Simulation summary

PBEsol run on monoclinic Cs₂RbCr₃Se₆ (space group Cm) finished: volume = 24.8 Å3/atom
PET-OMat-S (machine-learned potential) run on tetragonal PdCo₂Ge₂ (space group P4/mbm) finished: volume = 13.1 Å3/atom
MACE-MPA-0+D3(BJ) (machine-learned potential) run on vacancy-ordered double perovskite Cs₂SnBr₆ finished: volume = 35.9 Å3/atom
PET-OMAD-S (machine-learned potential) run on Ba4TeSeI2 (space group Cmmm) finished: volume = 38.6 Å3/atom
r2SCAN run on cubic ScPtNiSn (space group F4̄3m) finished: volume = 16.5 Å3/atom
PBEsol run on orthorhombic LaZn₃Si (space group Fmm2) finished: volume = 18.2 Å3/atom
PBEsol run on orthorhombic V₃FeN (space group Cmcm) finished: volume = 10.7 Å3/atom
r2SCAN run on tetragonal Tl₂CdTiO₄ (space group I4̄) finished: volume = 18.5 Å3/atom
PET-OMat-S (machine-learned potential) run on monoclinic Ag₂NiAlTe₄ (space group C2) finished: volume = 29.3 Å3/atom
PBEsol run on orthorhombic NbMo₃Ir₆Co₆ (space group Imm2) finished: volume = 13.0 Å3/atom
HSE06 run on cubic CaAg (space group Pm3̄m) finished: volume = 26.4 Å3/atom [lab value: CaAg (Cmcm): volume 27.05 Å³/atom (diffraction)]
HSE06 run on BeHgZnS3 (space group Imm2) finished: volume = 19.6 Å3/atom
EAM (force field) run on Co2Ag2Cu (space group R3m) finished: volume = 13.9 Å3/atom
PBEsol run on V3W3Ge2 (space group R32) finished: volume = 14.0 Å3/atom
PBEsol run on hexagonal Sc₂Co₃Al (space group P6₃/mmc) finished: volume = 13.7 Å3/atom
rigid-ion Morse (force field) run on orthorhombic CaZn₂O₃ (space group Immm) finished: volume = 11.1 Å3/atom